Calculated properties

Compound & Symmetry & Theory & Remark & Result & experiment \\
\hline
K4Nb6O17 & Pna21 & rVV10 & - & volume 15.8 Å³ per atom & volume = 15.55 Å³/atom (diffraction) \\
zinc-blende InP & F-43m & r²SCAN0 & - & bulk modulus 75 GPa & bulk modulus = 71 GPa (from measured elastic constants) \\
witherite (BaCO3) & Pnma & PBE0 & - & lattice constant a 6.502 Å; lattice constant b 5.314 Å; lattice constant c 8.921 Å & a = 6.434, b = 5.315, c = 8.904 Å (diffraction, on the paper's own axes) \\
alpha-copper(I) azide & - & revPBE+D3 & - & volume 12.3 Å³ per atom & - \\
orthorhombic ruthenium sesquisilicide & - & revPBE+D3 & - & lattice constant a 10.919 Å; lattice constant b 8.899 Å; lattice constant c 5.478 Å & a = 10.991, b = 8.905, c = 5.495 Å (diffraction, on the paper's own axes) \\
BaSn2S5 & Pccn & HSE06+D3 & - & theoretical band gap 2.63 eV & BaSn2S5 (orthorhombic): band gap = 2.35 eV (single crystal, approximate value) \\
cesium carbonate & P2$_{1}$/c & r²SCAN+rVV10 & it relaxed far from the starting structure & lattice constant a 6.042 Å; lattice constant b 10.082 Å; lattice constant c 8.063 Å; cell angle β 97.84 degrees & - \\
monoclinic Fe$_{4}$Al$_{13}$ & - & revTPSS & - & lattice constant a 15.317 Å; lattice constant b 7.953 Å; lattice constant c 12.320 Å; cell angle β 107.67 degrees & a = 15.495, b = 8.084, c = 12.491 Å (monoclinic, powder XRD, on the paper's own axes) \\
ThRh3 & Pm-3m & BLYP & - & formation energy -0.77 eV per atom & formation enthalpy = -241 kJ/mol (high-temperature direct synthesis calorimetry) \\
cubic diamond (carbon) & - & GGA-PBE & - & electronic permittivity 5.85 & electronic permittivity = 5.7 (diamond) \\
Cs1 Lu7 S11 & Cmce & r²SCAN & - & lattice constant a 15.274 Å; lattice constant b 13.357 Å; lattice constant c 18.795 Å & a = 15.228, b = 13.357, c = 18.777 Å (293 K, diffraction, on the paper's own axes) \\
orthorhombic calcium metatantalate & - & HSE06+D3 & - & electronic permittivity 4.27 & - \\
Cd1 I6 Tl4 & P4/mnc & B3LYP & it relaxed far from the starting structure & volume 46.1 Å³ per atom & volume = 37.12 Å³/atom (diffraction) \\
vulcanite copper monotelluride & - & BEEF-vdW & - & volume 24.6 Å³ per atom & volume = 22.45 Å³/atom (diffraction) \\
EuPd2Si2 & I4/mmm & r²SCAN+D4 & in its own antiferromagnetic order & magnetic moment 0.00 μB per atom & - \\
full-Heusler Ru$_{2}$VSi & - & HSE & - & theoretical band gap 0.00 eV & - \\